{"compound": "Ac4N2Se3", "space_group": "C2/m", "method": "r²SCAN", "remark": "doubtful: this method may have relaxed the cell to another structure than the given one", "static dielectric constant ε0": 17.2}
{"compound": "RbNbO3", "space_group": "P4mm", "experimental value": "RbNbO3 (Amm2): static permittivity = 76 (powder, 200 K, dielectric measurement)", "method": "r²SCAN", "static dielectric constant ε0": 29.8}
{"compound": "Mg2ZnC3N6", "space_group": "C2/m", "method": "r²SCAN", "static dielectric constant ε0": 10.8}
{"compound": "Na2TlInF6", "space_group": "R3", "system": "+3% shear strain between [0001] and [11-20]", "method": "r²SCAN", "static dielectric constant ε0": 7.8}
{"compound": "CsHBrI", "space_group": "Pm", "method": "r²SCAN", "static dielectric constant ε0": 6.6}
{"compound": "AgInCl4", "space_group": "I-4", "system": "at 1.5 GPa", "method": "r²SCAN", "static dielectric constant ε0": 5.8}
{"compound": "LiCaCoH6", "space_group": "F-43m", "method": "GGA-PBEsol", "static dielectric constant ε0": 11.4}
{"compound": "ordered NaAl0.5Ga0.5S2", "space_group": "I-4", "method": "GGA-PBEsol", "static dielectric constant ε0": 8.2}
{"compound": "K2BeO2", "space_group": "I4/mmm", "method": "GGA-PBEsol", "static dielectric constant ε0": 6.7}
{"compound": "CsCdSbCl6", "space_group": "P312", "method": "GGA-PBEsol", "static dielectric constant ε0": 10.8}
{"compound": "CsH2P", "space_group": "Amm2", "method": "GGA-PBEsol", "static dielectric constant ε0": 9.9}
{"compound": "AlGa2P2Sb", "space_group": "Cm", "system": "+1% biaxial strain in the (100) plane", "method": "r²SCAN", "remark": "doubtful", "static dielectric constant ε0": 12.4}
{"compound": "Sr5CdO6", "space_group": "C2/m", "method": "r²SCAN", "static dielectric constant ε0": 21.3}
{"compound": "K2CaCdSb2", "space_group": "P-4m2", "method": "GGA-PBEsol", "remark": "doubtful", "static dielectric constant ε0": 13.7}
{"compound": "RbK2LuBr6", "space_group": "R3", "method": "GGA-PBEsol", "static dielectric constant ε0": 5.8}
{"compound": "Cs2AuBr", "space_group": "R-3m", "method": "GGA-PBEsol", "static dielectric constant ε0": 6.2}